LuAuSi in P6₃mc, No. 186 | AM05 | density of states within about 0.2 eV of the Fermi level 0.240 states/eV per atom
Hf₂GaC in R3̄m, No. 166, -0.75% uniaxial strain along [11-20] | MS-B86bl | density of states within about 0.2 eV of the Fermi level 0.271 states/eV per atom | mean Fermi velocity 6.542 10⁵ m/s
In₂GaTe₃ in P3̄m1, No. 164, -1% biaxial strain in the (0001) plane | DFT (LDA) | density of states within about 0.2 eV of the Fermi level 0.394 states/eV per atom
Ti3Co2Cu in P-3m1 | DFT (LDA) | density of states within about 0.2 eV of the Fermi level 1.316 states/eV per atom | largest spin moment on one atom 0.001 μB
La₃SeS₂ in P3̄m1, No. 164 | hybrid DFT (HSE06) | density of states within about 0.2 eV of the Fermi level 0.465 states/eV per atom
Y₂N in P3̄m1, No. 164 | optB88-vdW | density of states within about 0.2 eV of the Fermi level 1.135 states/eV per atom | mean Fermi velocity 2.470 10⁵ m/s
Ni₂Si₃ in P6₃/mmc, No. 194 | DFT (LDA) | density of states within about 0.2 eV of the Fermi level 0.271 states/eV per atom
NiPd in R-3m | DFT (r2SCAN) | density of states within about 0.2 eV of the Fermi level 1.102 states/eV per atom | mean Fermi velocity 3.291 10⁵ m/s | spin polarisation near the Fermi level -71.21 % | largest spin moment on one atom 0.934 μB
ZrIrCu in Cmcm, No. 63 | r2SCAN+D3(BJ)-ATM+SOC | density of states within about 0.2 eV of the Fermi level 0.542 states/eV per atom
MgNi₂AuN in P4/mmm, No. 123 | AM05 | density of states within about 0.2 eV of the Fermi level 0.716 states/eV per atom
VMnCd in I4mm, No. 107 | hybrid DFT (HSE06) | density of states within about 0.2 eV of the Fermi level 0.320 states/eV per atom | mean Fermi velocity 2.721 10⁵ m/s | shear modulus (Hill average) 90.64 GPa | Young's modulus (Hill average) 227.0 GPa | elastic constant C11 311.6 GPa | elastic constant C12 101.0 GPa
Fe₃Co₄Ge in P4/mmm, No. 123 | LDA (VWN) | density of states within about 0.2 eV of the Fermi level 0.910 states/eV per atom | spin polarisation near the Fermi level -58.01 % | largest spin moment on one atom 2.775 μB
GdZn₂Al₂ in I4/mmm, No. 139 | DFT-PBEsol | density of states within about 0.2 eV of the Fermi level 0.297 states/eV per atom | spin polarisation near the Fermi level -25.25 % | shear modulus (Hill average) 54.92 GPa | Young's modulus (Hill average) 135.9 GPa | elastic constant C11 146.4 GPa | elastic constant C12 43.54 GPa
ordered Ba₀.₅Ca₀.₅ in Pmmn, No. 59 | DFT (r2SCAN) | density of states within about 0.2 eV of the Fermi level 1.246 states/eV per atom | mean Fermi velocity 2.416 10⁵ m/s | Drude plasma energy (mean over directions) 1.940 eV | resistivity times mean free path, ρλ (mean over directions) 39.19 10⁻¹⁶ Ω m²
HfPd₅ in Cmmm, No. 65 | DFT (LDA) | density of states within about 0.2 eV of the Fermi level 0.444 states/eV per atom
Ni₂SnSb in R3̄m, No. 166 | AM05 | density of states within about 0.2 eV of the Fermi level 0.631 states/eV per atom | mean Fermi velocity 7.279 10⁵ m/s
TaIn₃ in I4/mmm, No. 139 | DFT-PBEsol | density of states within about 0.2 eV of the Fermi level 0.326 states/eV per atom | mean Fermi velocity 3.416 10⁵ m/s | shear modulus (Hill average) 52.20 GPa | Young's modulus (Hill average) 134.5 GPa | elastic constant C11 161.4 GPa | elastic constant C12 100.8 GPa
Cu₃Si₂ in R3̄m, No. 166 | TM | density of states within about 0.2 eV of the Fermi level 0.267 states/eV per atom
Zr₂PdZn₃In₂ in P4̄m2, No. 115 | DFT (LDA) | density of states within about 0.2 eV of the Fermi level 0.438 states/eV per atom
L12 Fe3Ga in Pm-3m, +2% biaxial strain in the (001) plane, other dimensions held | LAK | density of states within about 0.2 eV of the Fermi level 0.695 states/eV per atom | mean Fermi velocity 3.511 10⁵ m/s | spin polarisation near the Fermi level -54.47 % | largest spin moment on one atom 2.912 μB | energy relative to the unstrained cell 6.762 meV/atom | mean in-plane stress, positive in tension 3.822 GPa [experimental value: unstrained Fe3Ga (Fm-3m): ordered moment 2.5 μB (for Fe)]
BaMg2AgZn in I4mm | DFT (LDA) | density of states within about 0.2 eV of the Fermi level 0.700 states/eV per atom
TiCo₂Al₂ in I4/mmm, No. 139, at 4 GPa | r2SCAN-L | density of states within about 0.2 eV of the Fermi level 0.764 states/eV per atom | spin polarisation near the Fermi level -21.21 % | largest spin moment on one atom 1.369 μB
Ba₂Cu₂CoO₂S₂ in I4/mmm, No. 139, at 12 GPa | DFT (LDA) | density of states within about 0.2 eV of the Fermi level 0.357 states/eV per atom | spin polarisation near the Fermi level -53.44 % | largest spin moment on one atom 1.403 μB [experimental value: Ba2Cu2CoO2S2 (I4/mmm) at ambient pressure: ordered moment 4.45 μB (for Co, powder neutron diffraction)]
Ca2RuRhGe2 in P-4m2, on the lattice of Sr2RuRhGe2 | hybrid DFT (HSE06) | density of states within about 0.2 eV of the Fermi level 0.487 states/eV per atom
HfReS₂Te₂ in P3m1, No. 156 | LDA (VWN) | density of states within about 0.2 eV of the Fermi level 0.626 states/eV per atom
ZrTa2Al4 in I4/mmm | r2SCAN+SOC (remark: doubtful: the average over energy may be far from the value at the Fermi level itself, and can even change the other way) | density of states within about 0.2 eV of the Fermi level 0.269 states/eV per atom
beta-Sn in I41/amd, +1.5% uniaxial strain along [100] | optB88-vdW | density of states within about 0.2 eV of the Fermi level 0.512 states/eV per atom | mean Fermi velocity 12.04 10⁵ m/s | energy relative to the unstrained cell 0.789 meV/atom | uniaxial stress, positive in tension 0.662 GPa
TaNb₄Mo in Cmmm, No. 65, +2% uniaxial strain along [100], other dimensions held | DFT (r2SCAN) | density of states within about 0.2 eV of the Fermi level 1.209 states/eV per atom | energy relative to the unstrained cell 6.473 meV/atom | uniaxial stress, positive in tension 5.565 GPa
NbMo₅PtAl in Pmm2, No. 25 | AM05 | density of states within about 0.2 eV of the Fermi level 0.889 states/eV per atom
Pt₈NiPd in P4/m, No. 83, -0.8% biaxial strain in the (001) plane | HSEsol | density of states within about 0.2 eV of the Fermi level 0.525 states/eV per atom | spin polarisation near the Fermi level -30.12 % | largest spin moment on one atom 1.404 μB
LaTiPt2Zn in I-4m2, +0.75% biaxial strain in the (100) plane | hybrid DFT (HSE06) | density of states within about 0.2 eV of the Fermi level 0.727 states/eV per atom | energy relative to the unstrained cell 0.750 meV/atom | mean in-plane stress, positive in tension 0.794 GPa
Y₂Ni₂Te in P6̄m2, No. 187 | DFT-PBEsol | density of states within about 0.2 eV of the Fermi level 1.197 states/eV per atom | shear modulus (Hill average) 28.36 GPa | Young's modulus (Hill average) 76.62 GPa | elastic constant C11 119.9 GPa | elastic constant C12 68.77 GPa | elastic constant C13 64.42 GPa